Calculated properties

Compound & Symmetry & System & Method & Cell volume per atom [Å3/atom] & experiment \\
\hline
cadmium cyanamide (CdCN₂) & C2/m & - & PET-MAD-S 1.6 (machine-learned potential) & 13.2 & CdCN2 (R-3m): volume 13.10 Å³/atom (diffraction) \\
SiSSe & Ima2 & at 2 GPa & HSE06+D3 & 24.3 & - \\
In3Al2P3Sb2 & R3m & - & DFT-PBEsol & 26.8 & - \\
tin disulfide (SnS₂) & Fd3̄m & - & rev-vdW-DF2 & 23.5 & - \\
Ca1 H4 Pt1 & Immm & - & DFT-r2SCAN & 10.8 & - \\
O1 S3 Si2 & C2 & - & PET-OMAD-S (machine-learned potential) & 20.3 & - \\
bismuth telluride (Bi₂Te₃) & Pnma & - & r²SCAN+D3(BJ) & 35.1 & Bi2Te3 (R-3m): volume 33.95 Å³/atom (diffraction) \\
S1 Sb2 Se1 Te1 & P2₁/m & - & DFT (LDA) & 27.2 & - \\
Hf1 Nb3 Pd3 Ti3 Zr2 & Cmm2 & - & PET-OMat-S (machine-learned potential) & 18.0 & - \\
Ru1 Y1 Zn2 & I4/mmm & - & DFT-r2SCAN & 16.7 & - \\
ordered Sc₀.₅In₀.₅N & P3m1 & uniaxial strain ε = -4.5% along [11̄00] & DFT-PBEsol & 14.5 & - \\
hafnium germanate (HfGeO₄) & I4̄m2 & - & SevenNet-0 (machine-learned potential) & 12.7 & HfGeO4 (I41/a): volume 10.34 Å³/atom (diffraction) \\